Simulation summary

an optimally tuned hybrid predicts that rhombohedral B$_{4}$C (using the r²SCAN-relaxed structure) has a calculated E$_{gap}$ of 2.72 eV. In the lab, it shows a band gap of 2.1 eV (rhombohedral, 298 K, listed as direct).
r2SCAN0 gives LaCuOSe [P4/nmm] a calculated E$_{gap}$ of 3.74 eV. Experiment gives LaCuOSe (P4/nmm) a band gap of 2.8 eV (powder, diffuse reflectance absorption edge).